First-principles data

RbSb (P212121) by DFT-PBEsol → energy of formation -0.42 eV per atom [experiment: formation enthalpy = -100 kJ/mol, or -0.5182 eV/atom (298.15 K, National Bureau of Standards selected value)]
Sc7Hf2 intermetallic (No. 162) by r2SCAN+rVV10+SOC (remark: doubtful: it includes the strain energy of another functional's geometry) → energy of formation 0.07 eV per atom
MnFe2Ni3 intermetallic (No. 129) by SevenNet-0 (machine-learned potential) → energy of formation 0.01 eV per atom
TaV5Cr2 intermetallic (No. 139) by DFT-PBEsol → energy of formation 0.00 eV per atom
CaRhN (P4/mmm) by r2SCAN+SOC → energy of formation -0.72 eV per atom
silver copper aluminum sulfide (AgCuAl2S4) (No. 121) by PET-MAD-S 1.6+D3(BJ) (machine-learned potential) → energy of formation -0.96 eV per atom
TiV2Nb2Cr2 intermetallic (No. 12) by DFT-PBEsol → energy of formation 0.05 eV per atom
Mo3CP (No. 63) by DFT (LDA) (remark: doubtful: it includes the strain energy of another functional's geometry) → energy of formation -0.28 eV per atom
BeAg2GeS4 (No. 82) by PET-OMat-S (machine-learned potential) → energy of formation -0.45 eV per atom
Al2O3 (P63/mmc) by hybrid DFT (HSE06) → energy of formation -3.05 eV per atom [experiment: Al2O3 (rhombohedral, R-3c): formation enthalpy = -1675.7 kJ/mol (298 K)]
TiNb2Ru3 intermetallic (No. 123) by PET-OMat-S (machine-learned potential) → energy of formation -0.36 eV per atom
CdZnTe2 (Pmc21) by PET-OMAD-S (machine-learned potential) → energy of formation -0.38 eV per atom
PdAu3Sn6 intermetallic (No. 156) by PET-OMat-S (machine-learned potential) → energy of formation -0.23 eV per atom
silver mercury aluminum sulfide (AgHg2AlS4) (No. 121) by vdW-DF3-opt1 (remark: doubtful: it includes the strain energy of another functional's geometry) → energy of formation -0.54 eV per atom
Rh2NiAl (Fm-3m) by OFR2 (remark: doubtful: it includes the strain energy of another functional's geometry) → energy of formation -0.49 eV per atom
Zr3PdNiCuAl3 (No. 174) by DFT-PBEsol → energy of formation -0.64 eV per atom
silver tin telluride (Ag2SnTe3) (No. 9) by DFT (r2SCAN) → energy of formation -0.16 eV per atom
Ta5Nb4Pt (P4/mmm) by vdW-DF-cx (remark: doubtful: it includes the strain energy of another functional's geometry) → energy of formation -0.14 eV per atom
InBi3S2SeTe3 (No. 44) by DFT (r2SCAN) → energy of formation -0.11 eV per atom
MnNiS4 (C2/m), sheet, 1 layer by rVV10 → energy of formation -0.42 eV per atom
BaMg intermetallic (No. 123) by rMS-RPBEl → energy of formation -0.04 eV per atom
cesium potassium cadmium phosphide (Cs2K2CdP2) (No. 166) by mBEEF → energy of formation -0.45 eV per atom
K2MgH3F (No. 71) by PET-MAD-S 1.6 (machine-learned potential) → energy of formation -1.11 eV per atom
MgAlFe2Ni4C2 (No. 139) by DFT-PBEsol → energy of formation -0.20 eV per atom